Within DFT-r2SCAN, MnV5B8 [C2] (-1.5% biaxial strain in the (100) plane, other dimensions held) is found to have a net magnetic moment μ of 0.16 μ_B/atom.
MgV2O5 [Cmcm] (+1.12% shear deformation between [001] and [100]) was studied in DFT-PBEsol, where its net magnetic moment μ equals 0.25 μ_B/atom.
Pt4NiCu3 [P4/mmm] was studied in DFT-HSE06, where its net magnetic moment μ equals 0.20 μ_B/atom.
Within DFT-HSE06, CrCo2PtN [P4/mmm] is found to have a net magnetic moment μ of 1.29 μ_B/atom.
Heusler MnCo2Ge was studied in DFT (LDA), where its net magnetic moment μ equals 1.25 μ_B/atom. In experiments on it, the saturation moment per atom is 1.28 μB (L21, spontaneous magnetisation at 4.2 or 5 K).
Within DFT-PBEsol, uranium dialuminide (UAl2) [Fd-3m] ([001] axis strained uniaxially by +2%) is found to have a net magnetic moment μ of 0.79 μ_B/atom.
USn [R-3m] (+1.6% uniaxial strain along [0001]) was studied in DFT-PBEsol, where its net magnetic moment μ equals 1.05 μ_B/atom.
RuCoPbO6 [P312] (-2.25% strain along the [0001] axis, no transverse cell relaxation) was studied in DFT-PBEsol, where its net magnetic moment μ equals 0.11 μ_B/atom.
MnNi6Al [P4/mmm] was studied in DFT-PBEsol, where its net magnetic moment μ equals 0.62 μ_B/atom. In experiments on Mn0.5Al0.5Ni3 (alloy, Pm-3m), the saturation moment per atom is 0.465 μB (Spontaneous magnetisation extrapolated to 0 K).
manganese mononitride (MnN) [I4/mmm] (-1% equibiaxial strain in (001)) was studied in PBEsol+SOC, where its net magnetic moment μ equals 0.00 μ_B/atom.
RuCo5Cu2 [P-6m2] was studied in DFT-r2SCAN, where its net magnetic moment μ equals 1.18 μ_B/atom.
Within DFT-PBEsol, Co3Rh5 [P4/mmm] is found to have a net magnetic moment μ of 0.65 μ_B/atom.
SmFe2C2 [I4/mmm] was studied in PBEsol+SOC, where its net magnetic moment μ equals 1.05 μ_B/atom.
Within DFT-PBEsol, MnRh2WO8 [Cmmm] ((100)-plane biaxial strain: -3.6%, cell clamped out of plane) is found to have a net magnetic moment μ of 0.19 μ_B/atom.
Within DFT-r2SCAN, Mg6MnO8 [Fm-3m] (+1% strain along the [001] axis, no transverse cell relaxation) is found to have a net magnetic moment μ of 0.20 μ_B/atom.
TiTa2Se4 [C2/m] was studied in DFT-HSE06, where its net magnetic moment μ equals 0.28 μ_B/atom.
Within DFT-HSE06, Sr2RuFeO6 [C2/m] ([100] axis strained uniaxially by -1%) (remark: doubtful: two programs disagree under PBEsol) is found to have a net magnetic moment μ of 0.80 μ_B/atom.
Within DFT-PBEsol, Co2PtPd [P4/mmm] (+0.5% uniaxial strain along [001]) is found to have a net magnetic moment μ of 1.11 μ_B/atom.
VTiNbS6 [Cm] ([010] axis strained uniaxially by -1.5%) was studied in rev-vdW-DF2, where its net magnetic moment μ equals 0.18 μ_B/atom.
Co3Ni [P63/mmc] (at a pressure of 8 GPa) was studied in DFT-r2SCAN, where its net magnetic moment μ equals 1.47 μ_B/atom.
Within DFT-r2SCAN, Ti2Cu3 [I4/mmm] (-0.5% biaxial strain in the (001) plane) is found to have a net magnetic moment μ of 0.28 μ_B/atom.
TiFe2Cd [P4/mmm] was studied in DFT-r2SCAN (remark: doubtful), where its net magnetic moment μ equals 0.94 μ_B/atom.
Within DFT-PBEsol, Mn5Ga [Cmmm] ((001)-plane biaxial strain: +1%, cell clamped out of plane) is found to have a net magnetic moment μ of 0.58 μ_B/atom.
Within DFT-r2SCAN, ordered Ba0.5Ca0.5Mn2As2 [Pm] (remark: not the ground state) is found to have a net magnetic moment μ of 1.71 μ_B/atom.